DFT results

PBE run on MnCdO₂ (No. 166), biaxially strained by +2.25% in the (0001) plane (remark: not the ground state; doubtful) finished: DOS near EF (about ±0.2 eV) = 0.141 states/eV per atom, spin polarization ratio near the Fermi energy = 84.71 %
PBEsol run on delafossite AgScO₂ (remark: without LO-TO splitting) finished: highest optical phonon frequency at Γ = 635 cm⁻¹
PBE run on Co₄NdP₁₂ (No. 204) finished: a-axis lattice constant = 7.816 Å
r2SCAN run on CuAu-type BiNa, external pressure of 1 GPa finished: DOS near EF (about ±0.2 eV) = 0.329 states/eV per atom, average band velocity magnitude at EF = 11.69 10⁵ m/s
r2SCAN run on Pb₂Au₅O₆ (No. 162) finished: DOS near EF (about ±0.4 eV) = 0.267 states/eV per atom
PBE run on Al₂GaScO₆ (No. 146) (remark: doubtful: it includes the strain energy of another functional's geometry) finished: E_f = -2.77 eV per atom
PBE run on Pt₃Co₃Fe₂ (No. 115) finished: volume per atom = 13.1 A^3/atom
r²SCAN+D3(BJ) run on rock-salt potassium chloride finished: Hill-averaged shear modulus GH = 11.14 GPa, Hill Young's modulus EH = 28.55 GPa, elastic stiffness c11 = 54.63 GPa, elastic stiffness c12 = 5.37 GPa, elastic stiffness c44 = 6.12 GPa [expt.: shear modulus = 10 GPa (cubic, 293 K, polycrystal average from single-crystal data), Young's modulus = 24 GPa (single crystal, 298 K, forged), C11 = 40.95 GPa (sylvite, single crystal, 298 K), C12 = 6.9 GPa (sylvite, single crystal, 298 K), C44 = 6.2 GPa (rock-salt, single crystal, 293 K)]
PBE run on Sn₂InCu₃Ag₂ (No. 6), biaxially strained by +1% in the (100) plane finished: DOS near EF (about ±0.2 eV) = 0.352 states/eV per atom, elastic strain energy = 0.918 meV atom⁻¹, direction-averaged in-plane stress σip (positive for tension) = 0.880 GPa
r2SCAN run on ordered AlTe₀.₅Se₀.₅, two-dimensional crystal finished: average nearest-neighbor distance = 2.553 Å, geometric thickness (center to center of the outermost atoms) = 4.968 Å, a-axis lattice constant = 3.929 Å, average Al-site bond length (4 nearest neighbors) = 2.569 Å
HSE06@PBE run on orthorhombic magnesium germanium nitride, biaxially strained by -2% in the (001) plane finished: computed minimum direct band gap = 4.495 eV [expt.: MgGeN2 (Pna21): band gap = 4.28 eV (film, optical transmittance)]
r2SCAN run on Hf3ZrO8 (P1), -1.5% biaxial strain in the (001) plane finished: a-axis lattice constant = 4.949 Å, cell parameter along the b axis = 4.978 Å, c = 5.291 Å, density ρ = 9.613 g cm⁻³, average nearest-neighbor distance = 2.044 Å, shortest Hf nearest-neighbour distance = 2.008 Å
r2SCAN run on perovskite yttrium chromite, biaxially strained by +2% in the (100) plane (remark: not the ground state; doubtful) finished: direction-averaged hole mass mh (harmonic mean) = 2.671 m_0
SCAN run on RbCsTeI₆ (No. 216), +3% strain applied along the [001] axis (remark: doubtful) finished: direction-averaged hole mass mh (harmonic mean) = 0.750 m_0
Tersoff (force field) run on GeSi13 (R3m), +2.4% biaxial strain in the (0001) plane finished: volume per atom = 20.9 A^3/atom
PBEsol run on GeSiO4 (I41md), +1.5% uniaxial strain along [001] finished: direction-averaged hole mass mh (harmonic mean) = 1.219 m_0, elastic strain energy = 2.858 meV atom⁻¹, axial stress under uniaxial loading (tensile positive) = 7.245 GPa
PBE0@PBE run on In5GaSe6, sheet (remark: doubtful) finished: ionization potential = 6.68 eV
PBEsol run on AuPt (No. 187), biaxially strained by +1.5% in the (0001) plane finished: lowest zone-centre optic mode frequency (negative when imaginary) = 43.36 cm⁻¹
rSCAN run on melilite-type MgSr₂Ge₂O₇ finished: electron effective mass m* = 0.42 m_0
PBE+D3(BJ) run on NbWS₃Te (No. 156), biaxially strained by +2.4% in the (0001) plane finished: volume per atom = 19.8 A^3/atom
PW91 run on Nb₂TaC₃ (No. 71), biaxially strained by -2% in the (001) plane finished: volume per atom = 11.0 A^3/atom
PBE run on ordered NaTa₀.₅Nb₀.₅O₃ (No. 38), +0.8% strain applied along the [010] axis finished: elastic strain energy = 0.480 meV atom⁻¹, axial stress under uniaxial loading (tensile positive) = 1.560 GPa
RPBE run on zinc-blende Sn₀.₅Ge₀.₅, biaxially strained by -1.5% in the (001) plane finished: DOS near EF (about ±0.2 eV) = 0.057 states/eV per atom, elastic strain energy = 3.169 meV atom⁻¹, direction-averaged in-plane stress σip (positive for tension) = -1.132 GPa
PBEsol run on TaMo2CrN4 (P3m1), at 6 GPa (remark: doubtful) finished: volume per atom = 9.5 A^3/atom
PBE+D3(BJ) run on ordered SnS₁.₅Se₀.₅ (No. 26), +2.4% strain applied along the [010] axis finished: a-axis lattice constant = 3.692 Å, cell parameter along the b axis = 6.568 Å, c = 11.72 Å, density ρ = 4.819 g cm⁻³, average nearest-neighbor distance = 2.609 Å, shortest S nearest-neighbour distance = 2.586 Å
LDA run on Li₃PSeS₃ (No. 39) finished: computed energy band gap = 2.35 eV
PET-MAD-S 1.6 (machine-learned potential) run on CaZn2P2 (P-3m1), -2% biaxial strain in the (0001) plane finished: elastic strain energy = 7.974 meV atom⁻¹, direction-averaged in-plane stress σip (positive for tension) = -3.472 GPa
HSE06 run on ordered Mg₀.₂₅Cd₀.₂₅Zn₀.₅S (No. 156), biaxially strained by +2% in the (0001) plane finished: computed minimum direct band gap = 2.637 eV
PBEsol run on c-silicon finished: computed minimum direct band gap = 2.512 eV [expt.: smallest direct gap = 3.4 eV (diamond, approximate)]
LDA run on ordered CsCdI₁.₅Br₁.₅ (No. 166) finished: volume per atom = 35.1 A^3/atom
PET-OMat-S (machine-learned potential) run on ordered Cd₀.₅Zn₀.₅S (No. 160) finished: E_f = -0.70 eV per atom
rev-vdW-DF2 run on GePbO2 (P4mm) (remark: doubtful) finished: density ρ = 7.841 g cm⁻³